First-principles data

| Formula | Symmetry | System | Method | Cell volume per atom [Å3/atom] | experimental value |
|---|---|---|---|---|---|
| Ge1 In2 O7 Si1 | Cm, no. 8 | -1.5% biaxial strain in the (001) plane | MACE-MPA-0 (machine-learned potential) | 12.8 | - |
| Mg1 W1 | Cmmm, no. 65 | -3% biaxial strain in the (010) plane | PBEsol | 16.0 | unstrained Mg1 W1 (P2/c): volume = 32.58 Å³/atom (diffraction) |
| C1 N2 Nb3 | P-3m1, no. 164 | - | PBEsol | 10.7 | - |
| fluorite-type PtSn2 | Fm-3m, no. 225 | - | r2SCAN | 22.6 | volume = 22.25 Å³/atom (diffraction) |
| As2 Mo1 P2 W1 | Cm, no. 8 | -1% biaxial strain in the (100) plane | PET-OMAD-S (machine-learned potential) | 15.4 | - |
| B4 Li1 Na7 O10 | P1, no. 1 | - | PBE | 11.6 | - |
| O3 W1 | P-421m, no. 113 | -0.75% biaxial strain in the (001) plane | PET-OMAD-S (machine-learned potential) | 13.9 | unstrained O3 W1 (P21/c): volume = 13.22 Å³/atom (diffraction) |
| CuZr | Cm | - | MACE-MPA-0 (machine-learned potential) | 17.8 | - |
| Ge2 K2 O7 Si2 | P-3m1, no. 164 | - | SevenNet-0 (machine-learned potential) | 15.6 | - |
| hexagonal CdSe | - | - | PET-OMat-S (machine-learned potential) | 29.9 | volume = 28.05 Å³/atom (diffraction) |
| Bi1 Ga1 Ge1 S4 | I-4m2, no. 119 | at 0.5 GPa | PBEsol | 21.6 | - |
| As1 In3 P2 | Cm, no. 8 | Cm order with 39% unlike pairs | PBEsol+D3 | 26.3 | - |